DFT-PBEsol gives cubic rubidium sulfide a G_VRH of 8.03 GPa, a Young's modulus (Voigt–Reuss–Hill average) of 20.92 GPa, an elastic constant C11 of 31.35 GPa, an elastic constant C12 of 10.81 GPa and an elastic constant C44 of 6.80 GPa.

PET-OMat-S (machine-learned potential) gives GaBP2 in P-4m2, #115 a V/N of 15.9 Å³ per atom.

DFT-PBEsol predicts that LuBi2O4Cl in P4/mmm has a ρ_calc of 8.944 g/cm^3, an average nearest-neighbor distance of 2.373 Å, a lattice parameter a of 3.821 Å, a cell parameter along the c axis of 8.805 Å and an avg. NN distance at the Lu site (8 neighbors) of 2.333 Å. When it is measured, a = 3.823, c = 8.856 Å (powder X-ray diffraction).

PBE+SOC gives zinc sulfide in F-43m, #216 (with the lattice vectors of ZnSe) an electron band mass of 0.13 m_0. When unstrained ZnS (zincblende, F-43m) is measured, the electron mass is 0.34 m_e (average mass at zone centre).

DFT-PBEsol gives rhombohedral aluminum carbide (+1.6% axial strain in the [0001] direction) a V/N of 11.6 Å³ per atom. Measurements on unstrained Al4C3 (R-3m) find a volume of 11.42 Å³/atom (diffraction).

GLLB-SC predicts that MgCN2 in R-3m (+2.4% biaxial strain in the (0001) plane) has a hole conductivity effective mass (directional harmonic mean) of 1.381 m_0.

DFT-PBEsol gives ScYGaN3 in P3m1, #156 an electron band mass of 0.35 m_0.

DFT-PBEsol predicts that MoTaNbC3 in I4mm, #107 has a V/N of 10.7 Å³ per atom.

rev-vdW-DF2 predicts that boron nitride in P-6m2, #187 (at a pressure of 3 GPa) has a G_VRH of 107.1 GPa, a Young's modulus (Voigt–Reuss–Hill average) of 264.0 GPa, an elastic constant C11 of 949.8 GPa, an elastic constant C12 of 223.6 GPa and an elastic constant C13 of 2.56 GPa. In the lab, BN (cubic (c-BN), F-43m) at ambient pressure shows a shear modulus of 405 GPa. In the lab, BN (hexagonal, P63/mmc) at ambient pressure shows a Young's modulus of 33.8 GPa (ceramic, 298 K, hot-pressed, perpendicular to pressing direction).

DFT-PBEsol predicts that Ba2NCl in R-3m, #166 has an electron band mass of 0.56 m_0.

DFT-PBEsol predicts that Al2BN3 in I-4m2 has a ρ_calc of 3.339 g/cm^3, an average nearest-neighbor distance of 1.765 Å, a lattice parameter a of 2.891 Å, a cell parameter along the c axis of 12.71 Å and an avg. NN distance at the N site (4 neighbors) of 1.796 Å.

LDA (VWN) gives rorisite (CaFCl) (at a pressure of 2 GPa) a calculated band gap of 5.32 eV.

DFT-PBEsol predicts that Ga2AlN3 in I-4m2, #119 has a bulk modulus K of 194 GPa.

DFT-PBEsol predicts that SnSi3 in P-4m2, #115 (-2.4% axial strain in the [100] direction) has a bulk modulus K of 80 GPa.

PET-OMat-S (machine-learned potential) gives hexagonal titanium diboride (biaxially strained by +2% in the (0001) plane) (remark: without LO-TO splitting) a highest Γ-point phonon frequency of 809 cm-1.

DFT-r2SCAN predicts that Al3In in Pm-3m, #221 (remark: doubtful: it includes the strain energy of another functional's geometry) has an alloy formation energy referenced to the Fm-3m phases of aluminum and indium of 172.5 meV/atom.